First-principles data

## antiperovskite Ce₃AlC
r²SCAN results
volume: 25 Å3/atom

## orthorhombic Fe₂Ga [Pnma]
r²SCAN results
volume: 12 Å3/atom

## Hg3BeSe4 [I-42m]
r²SCANh results
volume: 26 Å3/atom

## ZnAlAsS [R3m]
HSE06 results
volume: 22 Å3/atom

## cubic MgMo₂O₄ [Fd-3m]
HSE06 results
volume: 12 Å3/atom

## tetragonal Hf₂Zr₈MnBi₅ [I422]
r²SCAN results
volume: 23 Å3/atom

## orthorhombic Sr₂Al₂O₅ [Ima2]
r²SCAN+rVV10 results
volume: 12 Å3/atom

## tetragonal Cu₈Sn [I4/mmm]
r²SCAN+rVV10 results
volume: 12 Å3/atom

## monoclinic SrZnAs₂O₇ [P2₁/c]
HSE06 results
volume: 14 Å3/atom

## triclinic PdSc₈In₇F₄₈ [P-1]
r²SCAN results
volume: 15 Å3/atom

## trigonal Mg₂SCl₂ [P-3m1]
r²SCAN results
volume: 21 Å3/atom

## Bi₁₂CoO₂₀ sillenite
r²SCAN results
volume: 16 Å3/atom

## hexagonal KDy₃S₄ [P6₃/mmc]
r²SCAN results
volume: 23 Å3/atom

## cubic Zr₄Cu₂N [Fd-3m]
r²SCAN results
volume: 17 Å3/atom

## monoclinic Zn₂InPN₄ [Pc]
r²SCAN+rVV10 results
volume: 11 Å3/atom

## Rh3SnBi2 [Cmcm]
r²SCAN results
volume: 20 Å3/atom

## orthorhombic CeInSb₂ [C222₁]
r²SCAN+rVV10 results
volume: 29 Å3/atom

## orthorhombic Pd₁₄Ru₂NTe₁₆ [Amm2], spin-restricted
r²SCAN results
volume: 21 Å3/atom

## rhombohedral In₂SeS [R3m]
r²SCAN+rVV10 results
volume: 28 Å3/atom

## Ca3Mg4Au4 [Immm]
r²SCAN results
volume: 23 Å3/atom

## wurtzite BP [P63mc]
HSE06 results
volume: 12 Å3/atom
lab value: BP (F-43m): volume = 11.77 Å³/atom (diffraction)

## monoclinic InGaAl₂O₆ [Cm]
r²SCAN+rVV10 results
volume: 11 Å3/atom

## HgZn3S4 [P-43m]
r²SCAN+rVV10 results
volume: 21 Å3/atom

## monoclinic Zr₂Ni₆Si [C2/m]
r²SCAN results
volume: 13 Å3/atom

## trigonal SrGaGe₂ [P-3m1]
r²SCAN+rVV10 results
volume: 24 Å3/atom

## orthorhombic LiGaS₂ [Pna2₁]
r²SCAN+rVV10 results
volume: 20 Å3/atom
lab value: volume = 20.01 Å³/atom (diffraction)

## orthorhombic Na₅TlF₈ [Immm]
r²SCAN+rVV10 results
volume: 15 Å3/atom

## rhombohedral Mn₃Fe₂ [R-3m]
r²SCAN results
volume: 14 Å3/atom

## monoclinic Ba₂Ag₂Sn [C2/c]
r²SCAN results
volume: 31 Å3/atom

## orthorhombic Y₁₁Mg₉Co₄ [Cmmm]
r²SCAN results
volume: 25 Å3/atom

## monoclinic La₃SmFe₄O₁₂ [Pm]
r²SCAN+U results
volume: 12 Å3/atom

## monoclinic ScP₅ [P2₁/m]
r²SCAN results
volume: 19 Å3/atom